DFT results

Q: What does r²SCAN give for tetragonal SnWO₅ [I4mm]?
A: The computed minimum direct energy gap is 2.575 eV.

Task: estimate the HSE06@PBE result for α-Si₃N₄ ((0001) plane strained biaxially by -1.5%).
Answer: computed minimum direct energy gap 6.488 eV
Experimentally, unstrained Si3N4 (P31c) has an optical gap of 5.6 eV (powder, diffuse reflectance edge).

Task: estimate the LDA+SOC result for MoSeTe [P-6m2].
Answer: computed minimum direct energy gap 0.566 eV

Q: What does HSE06@PBE give for InAlPAs [Pmm2] (+0.75% biaxial strain in the (001) plane)?
A: The computed minimum direct energy gap is 1.802 eV.

Q: What does GGA-PBE give for trigonal MgZn₄O₅ [P3m1]?
A: The computed minimum direct energy gap is 0.971 eV.
Experimentally, Zn0.8Mg0.2O (alloy, Fm-3m) has a smallest direct gap of 4.73 eV (film, abstract says band gap).

Q: What does HSE06@PBE give for MgZnO2 [P3m1] (+2.4% uniaxial strain along [0001])?
A: The computed minimum direct energy gap is 3.388 eV.
Experiment gives MgZnO2 (alloy, P63mc) a band gap of 4.5 eV (film).

Task: estimate the GGA-PBEsol result for trigonal ScYAl₂O₆ [P3̄m1] ((0001) plane strained biaxially by -1%).
Answer: computed minimum direct energy gap 4.086 eV

Q: What does r2SCAN+rVV10+SOC give for trigonal Sc₃InGa₂N₆ [P3m1] (under biaxial strain of -3.6% in the (0001) plane, other dimensions fixed)?
A: The computed minimum direct energy gap is 1.735 eV.

Q: What does HSE06@PBE give for GaAlB2As4 [Pmm2]?
A: The computed minimum direct energy gap is 1.784 eV.

Task: estimate the GGA-PBE result for HfC [P63mc] (started as P63mc (form 1)).
Answer: computed minimum direct energy gap 0.863 eV

Task: estimate the mBJ result for PbAs2S4 [Pnma] (at 1.5 GPa).
Answer: computed minimum direct energy gap 1.237 eV

Q: What does HSE give for orthorhombic TlAlPAs [Pmm2]?
A: The computed minimum direct energy gap is 0.847 eV.

Task: estimate the HSE result for orthorhombic Rb₂S₃ [Cmc2₁] (using the Cs₂S₃ cell parameters).
Answer: computed minimum direct energy gap 2.468 eV

Q: What does PBE+D3(BJ) give for 2H-WSe2 [P63/mmc] (-1% biaxial strain in the (0001) plane)?
A: The computed minimum direct energy gap is 1.694 eV.
Experiment gives WSe2 (P63/mmc) a smallest direct gap of 1.69 eV (as the energy of the A exciton, extrapolated to 0 K, by reflectance contrast spectroscopy, on a flake 20 nm thick).

Q: What does GW (G0W0@LDA) give for GeSi5 [P3m1]?
A: The computed minimum direct energy gap is 1.810 eV.

Task: estimate the revTPSS result for rhombohedral Sc₃GaO₆ [R3] ((112̄0) plane strained biaxially by +1.5%).
Answer: computed minimum direct energy gap 4.505 eV